First-principles data

crystal  symmetry  system  observed  theory  remark  result
Hf4CN2  I-4m2  -  -  LDA+SOC  -  calculated energy gap 0.00 eV
Sn₂CdGeSeSTe₂  Pm  2/2 superlattice  -  r2SCAN+rVV10  -  mean separation ⟨d⟩ between germanium and its 3 closest neighbors 2.679 Å; mean separation ⟨d⟩ between cadmium and its 3 closest neighbors 2.832 Å
TiVB₂  Pmc2₁  2/2 superlattice  -  SCAN+rVV10  -  electronic DOS in a window of about ±0.4 eV centered on the Fermi energy 0.409 states/eV per atom
hcp Sn  -  -  Sn (I41/amd): volume 27.05 Å³/atom (diffraction)  TPSS  -  cell volume per atom 26.9 Å^3/atom
Gd₂VAsO₈  I-4m2  1/1 superlattice  -  HSE  doubtful: it includes the strain energy of another functional's geometry  formation energy per atom -2.78 eV atom⁻¹
ZrHf2Se  Cmcm  -  -  MS2  -  electronic DOS in a window of about ±0.4 eV centered on the Fermi energy 0.613 states/eV per atom
HfPdNiZn  F-43m  -  -  GGA-PBEsol  -  electronic DOS in a window of about ±0.4 eV centered on the Fermi energy 0.622 states/eV per atom
Te2Se  -  sheet, two layers, parallel, Te over Se  -  rVV10  doubtful  IP 5.78 eV
VCoSi₂  P4/nmm  -  -  GAM  -  cell volume per atom 11.3 Å^3/atom
Ti₂Ta₂Ru₂Co₃Ni₃  R3m  1/1 superlattice  -  BEEF-vdW  -  electronic DOS in a window of about ±0.4 eV centered on the Fermi energy 1.351 states/eV per atom
TaNbPd  P4/nbm  2/2 superlattice  -  r²SCAN  -  cell volume per atom 17.4 Å^3/atom
K₂FeRuO₆  R-3m  2/2 superlattice  -  r²SCAN  -  ρ_calc 4.731 g/cm³; ⟨dNN⟩ 2.048 Å; a-axis length 5.461 Å; lattice constant c 26.99 Å; mean separation ⟨d⟩ between ruthenium and its 6 closest neighbors 1.908 Å; mean separation ⟨d⟩ between iron and its 6 closest neighbors 1.970 Å